With optB86b-vdW, we obtain for spinel tricobalt tetrasulfide a spin magnetic moment of Co of 0.00 Bohr magnetons.
With r²SCAN+U, we obtain for cubic nickel oxide (remark: without LO-TO splitting) an ω_max(Γ) of 390 cm⁻¹. Experimentally, it has a highest zone-centre phonon of 399 cm⁻¹ (at room temperature, by infrared reflectivity, on a single crystal).
With BLYP, we obtain for rhenium tetraboride in P6₃/mmc, no. 194 an isotropic shear modulus of 195 GPa, an E (polycrystalline average) of 476 GPa, an isotropic transverse contraction ratio of 0.220, a C11 of 521 GPa, a C12 of 101 GPa and a C13 of 115 GPa.
With r²SCAN+D4, we obtain for YAu₂ in I4/mmm, no. 139 a lattice parameter along the a axis of 3.711 Å and a c-axis lattice parameter of 8.993 Å. Experimentally, YAu2 (I4/mmm) has a = 3.691, c = 8.959 Å (MoSi2 type).
Calculations on scheelite zirconium germanate with vdW-DF2 yield a lattice parameter along the a axis of 4.992 Å and a c-axis lattice parameter of 10.912 Å. As measured, it has a = 4.87, c = 10.57 Å (scheelite type).
Calculations on D024 ZrPd₃ in P6₃/mmc, no. 194 with PBE yield an E_f of -0.8 eV atom⁻¹. Experimentally, it has a formation enthalpy of -338 kJ/mol.
With B3LYP, we obtain for B2 TiCo an isotropic shear modulus of 94.3 GPa, an E (polycrystalline average) of 232 GPa, an isotropic transverse contraction ratio of 0.232, a C11 of 264 GPa, a C12 of 84.4 GPa and a C13 of 84.4 GPa. In the lab, it shows a shear modulus of 54 GPa, a Young's modulus of 143 GPa, a C11 of 203 GPa (rectangular parallelepiped resonance) and a C12 of 129 GPa (rectangular parallelepiped resonance).
Calculations on samarium aluminate perovskite with LDA yield a volume of 10 Å^3/atom. In the lab, it shows a volume of 10.46 Å³/atom (diffraction).
Calculations on B1 yttrium nitride with PBE yield a volume of 15 Å^3/atom. Measurements on it find a volume of 14.50 Å³/atom (diffraction).
Calculations on geikielite (magnesium titanate) in R3̄, no. 148 with LDA (remark: the highest polar mode's) yield a transverse optical phonon frequency at the Γ point of 714 cm⁻¹.
Calculations on cubic aluminum nitride in F4̄3m, no. 216 with OFR2 yield a transverse optical phonon frequency at the Γ point of 654 cm⁻¹. In experiments on AlN (F-43m), the zone-centre TO phonon is 655 cm⁻¹ (zincblende).
With r²SCAN, we obtain for Re2Al in I4/mmm an E_f of -0.3 eV atom⁻¹.
Calculations on rock-salt EuSe in Fm-3m with revPBE yield a volume of 30 Å^3/atom. As measured, EuSe (Fm-3m) has a volume of 29.66 Å³/atom (diffraction).
With HSE06, we obtain for SmScO3 in Pnma a C33 of 303 GPa, a C44 of 89.0 GPa and a C66 of 110 GPa.
Calculations on orthorhombic ruthenium sesquisilicide with r²SCAN+D3 yield a calculated lowest direct bandgap of 0.66 eV. Experimentally, Ru2Si3 (Pbcn) has a band gap of 0.7 eV (orthorhombic, resistivity vs temperature).
With vdW-DF-cx, we obtain for zinc-blende gallium antimonide in F4̄3m, no. 216 a longitudinal sound speed of 4.04 km/s, a vT of 2.33 km/s and a θ_Debye of 249 K. When it is measured, the longitudinal speed of sound is 4.3 km/s, the transverse speed of sound is 2.52 km/s and the Debye temperature is 266 K (zincblende, 300 K).